Task: estimate the RPBE result for Cd incorporated on the Ag sublattice (Cd_Ag) in AgCl (silver(I) chloride) (space group R3̄m, #166) (6.25% Cd doping, +2.4% biaxial strain in the (111) plane).
Answer: calculated widest DOS gap near the Fermi level E_F 0.830 eV and calculated E_LUMO − E_HOMO 0.000 eV
Experimentally, undoped AgCl (rock-salt, Fm-3m) has a band gap of 3.2 eV (300 K, indirect).

Task: estimate the GGA-PBEsol result for Zn incorporated on the In sublattice (Zn_In) in CuAu-I Al₀.₅In₀.₅As (1/8 substitution).
Answer: calculated widest DOS gap near the Fermi level E_F 0.702 eV and calculated E_LUMO − E_HOMO 0.000 eV

Task: estimate the optB86b-vdW result for LiOH (space group P4/nmm).
Answer: calculated widest DOS gap near the Fermi level E_F 4.406 eV and calculated E_LUMO − E_HOMO 4.406 eV

Q: What does r²SCAN give for a neutral O vacancy (next to 1 W) in tetragonal WO3 (space group P4/ncc) (32-atom cell)?
A: The calculated widest DOS gap near the Fermi level E_F is 1.729 eV and the calculated E_LUMO − E_HOMO is 0.000 eV.
In the lab, undoped WO3 (monoclinic I (γ-WO3), P21/c) shows a band gap of 2.79 eV (powder, sheet-like crystals, mainly {002} facets).

Q: What does HSE06@PBE give for In2AlAs3 (space group I-4m2)?
A: The calculated widest DOS gap near the Fermi level E_F is 0.918 eV and the calculated E_LUMO − E_HOMO is 0.918 eV.

Task: estimate the vdW-DF2 result for a neutral S-on-Se antisite (site 1 of 4) in WSSe (space group Cm) (24-atom cell).
Answer: calculated widest DOS gap near the Fermi level E_F 0.877 eV and calculated E_LUMO − E_HOMO 0.877 eV
Measurements on WSSe (P3m1) find an optical gap of 1.89 eV (film, 1 layer, 4 K, reflectance contrast and photoluminescence).

Task: estimate the GGA-PBEsol result for a neutral Sb-on-As antisite (Sb_As) (site 2 of 4) in ordered GaAs₀.₈Sb₀.₂ (space group Cm, #8) (supercell size: 30 atoms).
Answer: calculated widest DOS gap near the Fermi level E_F 0.207 eV and calculated E_LUMO − E_HOMO 0.207 eV

Q: What does HSE give for a 2D sheet of TiHf₂S₆?
A: The calculated widest DOS gap near the Fermi level E_F is 1.464 eV and the calculated E_LUMO − E_HOMO is 1.464 eV.

Q: What does HSE give for ordered MoS₁.₅Se₀.₅ (space group Pmn2₁, #31)?
A: The calculated widest DOS gap near the Fermi level E_F is 1.304 eV and the calculated E_LUMO − E_HOMO is 1.304 eV.
As measured, MoS1.5Se0.5 (alloy, P63/mmc) has an optical gap of 1.79 eV (1 layer, photoluminescence).

Task: estimate the mBJ result for TiMg₂SiO₆ (space group Cm, #8).
Answer: calculated widest DOS gap near the Fermi level E_F 3.061 eV and calculated E_LUMO − E_HOMO 3.061 eV

Task: estimate the GGA-PBE result for a neutral H interstitial in MgCr2O4 (space group I41/amd) (28-atom cell).
Answer: calculated widest DOS gap near the Fermi level E_F 0.700 eV and calculated E_LUMO − E_HOMO 0.329 eV
Experiment gives MgCr2O4 (Fd-3m) a band gap of 3.47 eV (nanostructure, UV-vis absorbance).

Q: What does PBE0@PBE give for a neutral O interstitial (Oᵢ) in stishovite (silicon dioxide) (supercell size: 24 atoms)?
A: The calculated widest DOS gap near the Fermi level E_F is 8.337 eV and the calculated E_LUMO − E_HOMO is 8.337 eV.
Experimentally, undoped SiO2 (P42/mnm) has an optical gap of 8.75 eV (single crystal, 290 K, optical absorption threshold).